First-principles data

[LDA] K2Li2PbO4 (C2/m), neutral F interstitial, 27-atom cell: theoretical largest spacing between adjacent energy levels near the Fermi level = 1.650 eV, theoretical ε(lowest unoccupied) − ε(highest occupied) = 0.625 eV
[r2SCAN+rVV10] TaTi2Ge6 (C222), Ga atom occupying a Ge lattice site (GaGe) (next to 5 Ge, 1 Ta and 4 Ti), 1 in every 24 substituted: DOS within ~0.4 eV of E_F = 0.350 states/eV per atom
[GGA-PBEsol] CuLaMgP2(11-20) surface (P3m1), t_film = 4.1 Å: VBM depth below vacuum = 3.74 eV
[rev-vdW-DF2] Au3Sr7 (P6_3mc): DOS within ~0.4 eV of E_F = 0.747 states/eV per atom
[PET-OMat-S (machine-learned potential)] ULi2N2(11-20) surface (P-3m1), t_film = 8.6 Å: surface energy per unit area = 1.05 J/m2
[PBEsol+SOC] Eu2CN2Cl2 (C2/m), (100) surface, 9.4 Å film: maximum site-projected spin moment = 6.620 Bohr magnetons, maximum magnitude of the site-projected orbital moment = 0.094 Bohr magnetons
[HSEsol] Ni5SiAs (P4/mmm): theoretical E_g = 0.00 eV
[r²SCAN] Mn2FeGa (P4/mmm), neutral Mn vacancy, 32-atom cell (remark: doubtful: it relaxed to a cell whose proportions differ from the given one's by over 8%): DOS within ~0.4 eV of E_F = 0.609 states/eV per atom, spin polarization P close to the Fermi level = -50.72 %, net spin magnetization integrated over the cell = 70.97 Bohr magnetons, maximum site-projected spin moment = 3.592 Bohr magnetons
[v2-sregTM] SbAt3 (R-3): orientationally averaged effective hole mass (harmonic average) = 0.707 m₀
[r²SCAN] TaTi4N4(100) surface (I4/m), t_film = 10.0 Å: surface energy per unit area = 2.46 J/m2
[r²SCAN] Y2SbTe (P4/mmm), As substituting for Sb, 1 in 8: cell length a = 4.357 Å, cell parameter along the c axis = 6.157 Å, mean distance between the dopant and its 6 nearest neighbours = 2.955 Å, ΔV/V (per-atom volumes) = -1.104 %
[HSE] Au3O4(010) surface (P2_1/c), t_film = 13.6 Å: theoretical E_g = 0.00 eV
[r2SCAN+SOC] Ru2WSi(110) surface (P4/mmm), t_film = 8.1 Å: surface energy per unit area = 2.68 J/m2
[SevenNet-l3i5 (machine-learned potential)] Zn3TeSe2 (I2_12_12_1): volume = 23.2 Å³ per atom
[HSE] Ca3ZnAl3Sn2 (P31m), neutral Al vacancy, 27-atom cell, from the pure elements (remark: doubtful: it includes the strain energy of another functional's geometry): formation enthalpy = 0.82 eV
[DD-r2SCANH] α-UO3 (P-3m1), neutral U vacancy, 36-atom cell (remark: doubtful): theoretical largest spacing between adjacent energy levels near the Fermi level = 2.172 eV [expt.: UO3 (P-3m1): band gap = 2.26 eV (film, UV-vis spectroscopy)]
[SCAN] Hf5Si3 (P6_3/mcm), Ga atom occupying a Si lattice site (GaSi), 1 in every 12 substituted (remark: doubtful: it includes the strain energy of another functional's geometry): ΔE_sub = 0.51 eV
[r²SCAN] Au15Pt (P-6m2), neutral Au-site vacancy (VAu) (site 5 of 5), 32-atom supercell: mean outward relaxation of the nearest neighbours around the defect = -0.042 Å, largest displacement of a host atom = 0.183 Å
[DD-r2SCANH] ordered GaTe0.25Se0.75 (Pmn2_1), S atom occupying a Te lattice site (STe), 1 in every 4 substituted: theoretical largest spacing between adjacent energy levels near the Fermi level = 1.947 eV, theoretical ε(lowest unoccupied) − ε(highest occupied) = 1.947 eV
[LDA] Sc6ZnAl5 (Cmmm), (010) surface, 21.2 Å film (remark: doubtful: it includes the strain energy of another functional's geometry): surface energy per unit area = 1.58 J/m2
[r²SCAN] In2Ti2N (R-3m), neutral O in an interstitial position (O_i), 35-atom supercell: DOS within ~0.4 eV of E_F = 0.486 states/eV per atom
[rVV10] Nb2Pt3S8Se2 (P-3m1): DOS within ~0.4 eV of E_F = 0.361 states/eV per atom
[HSE] CuY2Se(100) surface (Cmcm), t_film = 3.9 Å: DOS within ~0.2 eV of E_F = 0.851 states/eV per atom
[r²SCAN] L12 Rh3Ta (Pm-3m), Sn atom occupying a Rh lattice site (SnRh), 1 in every 24 substituted: cell length a = 3.882 Å, mean distance between the dopant and its 12 nearest neighbours = 2.799 Å, ΔV/V (per-atom volumes) = 1.431 %
[BEEF-vdW] Al4Mo (Cm), Sn atom occupying a Mo lattice site (SnMo) (10-fold site), 1 in every 6 substituted (remark: doubtful: it includes the strain energy of another functional's geometry): ΔE_sub = 3.00 eV
[GGA-PBEsol] VTaO5 (Pnma), Mo atom occupying a vanadium lattice site (Mo_V), 1 in every 4 substituted: theoretical largest spacing between adjacent energy levels near the Fermi level = 2.038 eV, theoretical ε(lowest unoccupied) − ε(highest occupied) = 0.000 eV
[r²SCAN] VRb2F2Cl4 (C2/m), S atom occupying a Cl lattice site (S_Cl) (site 1 of 2), 1 in every 16 substituted: net spin magnetization integrated over the cell = 3 Bohr magnetons, maximum site-projected spin moment = 0.799 Bohr magnetons
[r2SCAN+rVV10] trilead tetraoxide (P4_2/mbc), Ir atom occupying a Pb lattice site (IrPb) (6-fold site), 1 in every 12 substituted: net spin magnetization integrated over the cell = 1 Bohr magnetons, maximum site-projected spin moment = 0.520 Bohr magnetons
[r2SCAN+rVV10] La2CuO4 (Cmce), Cr substituting for Cu, 1 in 4 (remark: doubtful: it includes the strain energy of another functional's geometry): ΔE_sub = -3.17 eV
[GGA-PBEsol] Ru2Y5O12 (C2/m) (remark: doubtful: differences from other cells or methods may come from unequal k-meshes, smearings or other settings): maximum site-projected spin moment = 1.246 Bohr magnetons
[r²SCAN] Nb3Si2 (P4/mbm): volume = 15.9 Å³ per atom
[B3LYP] Nb2LaRb2O7Cl (P4/mmm), N atom occupying an O lattice site (NO) (6-fold site), with 14.3% nitrogen (remark: doubtful: differences from other cells or methods may come from unequal k-meshes, smearings or other settings): maximum site-projected spin moment = 0.821 Bohr magnetons